## orthorhombic LaNiGa2 (Cmmm)
DFT-LDA results
volume: 18.6 Å³/atom

## orthorhombic Ga3AsSb2 (Imm2), +1% axial strain in the [010] direction
PET-OMAD-S (machine-learned potential) results
volume: 26.6 Å³/atom

## tetragonal Ba2HfPbO6 (P4/mmm)
r²SCAN results
volume: 15.1 Å³/atom

## rhombohedral perovskite cesium germanium chloride
DFT-LDA results
volume: 27.4 Å³/atom

## orthorhombic ordered Ge0.5Sn0.5O2 (Cmmm)
GGA-PBE results
volume: 11.2 Å³/atom

## trigonal ordered ZrSe0.25Te1.75 (P3m1)
DFT-LDA results
volume: 28.3 Å³/atom

## monoclinic ordered PtPdGe0.5Si1.5 (Pm)
GGA-PBEsol results
volume: 15.1 Å³/atom

## ZnCr2O2Se2 (Cm), spins ferromagnetic
GGA-PBEsol results
volume: 15.5 Å³/atom

## RbLaZr2O6 (Amm2), +2.4% biaxial strain in the (001) plane
PET-MAD-S 1.6 (machine-learned potential) results
volume: 14.8 Å³/atom

## cubic Al2NiCu (Fm-3m)
MACE-MPA-0 (machine-learned potential) results
volume: 12.5 Å³/atom

## hexagonal WSSe (P-6m2)
PET-OMat-S+D3(BJ) (machine-learned potential) results
volume: 18.7 Å³/atom

## monoclinic MgSnGe2Sb4 (Cm), +3% axial strain in the [010] direction
GGA-PBE results
volume: 28.3 Å³/atom

## hexagonal Ti3Co3Ge2Si (P-62m)
GGA-PBE results
volume: 13.5 Å³/atom

## trigonal TaW3S4Se4 (P3m1), -0.5% axial strain in the [1-100] direction
PBE+D3(BJ) results
volume: 18.9 Å³/atom

## AlB2-type yttrium diboride, biaxial ε∥ = +2%, (0001) plane
DFT-LDA results
volume: 11.9 Å³/atom
measured: unstrained YB2 (P6/mmm): volume 12.12 Å³/atom (diffraction)

## hexagonal MnNiP (P-62m), biaxial ε∥ = +0.8%, (11-20) plane
GGA-PBEsol results
volume: 11.0 Å³/atom

## orthorhombic tridymite (silica) (C2221)
PET-OMAD-S (machine-learned potential) results
volume: 15.3 Å³/atom
measured: volume 15.08 Å³/atom (diffraction)

## trigonal Sc3C2Br (P-3m1)
r²SCAN results
volume: 15.9 Å³/atom

## monoclinic TiSiO4 (titanium orthosilicate) (P2/c)
rigid-ion Morse (force field) results
remark: doubtful: it relaxed to a cell whose proportions differ from the given one's by over 8%
volume: 10.3 Å³/atom

## CuAu-ordered In0.5Ga0.5Sb, biaxial ε∥ = +2%, (001) plane
RPBE results
volume: 34.8 Å³/atom

## tetragonal ordered Hf0.25Zr0.75O2 (I-42m), +0.5% axial strain in the [001] direction
GGA-PBE results
volume: 11.5 Å³/atom

## tetragonal ordered AgIn0.5Ga0.5S2 (I-4)
r²SCAN results
volume: 23.0 Å³/atom

## trigonal ordered W0.5Mo0.5N (P-3m1), biaxial ε∥ = -0.5%, (0001) plane
GGA-PBEsol results
volume: 9.9 Å³/atom

## Al4P2AsSb (Pmm2), +3% uniaxial strain along [001]
SevenNet-0 (machine-learned potential) results
volume: 23.4 Å³/atom

## monoclinic ordered Sn0.5Ge0.25Si0.25O2 (Pm)
SevenNet-l3i5 (machine-learned potential) results
volume: 10.7 Å³/atom

## monoclinic Sc6GaN7 (C2/m)
SevenNet-0 (machine-learned potential) results
volume: 11.2 Å³/atom

## orthorhombic Pb2Hg3S4Se (Imm2)
GGA-PBE results
volume: 31.6 Å³/atom

## CaMg2Sb2 (P-3m1), +1.5% biaxial strain in the (0001) plane
GGA-PBEsol results
volume: 28.4 Å³/atom
measured: unstrained CaMg2Sb2 (P-3m1): volume 28.51 Å³/atom (diffraction)

## cubic MnCd (Pm-3m)
GGA-PBE results
volume: 17.7 Å³/atom

## trigonal TaMoN2 (P3m1), -0.5% axial strain in the [0001] direction
GGA-PBEsol results
volume: 10.2 Å³/atom

## MgZn3O4 (Cm), at 2.5 GPa
rigid-ion Morse (force field) results
volume: 11.5 Å³/atom

## Ti5NbN6 (P-3m1), +2.25% uniaxial strain along [1-100]
GFN1-xTB (tight binding) results
volume: 8.6 Å³/atom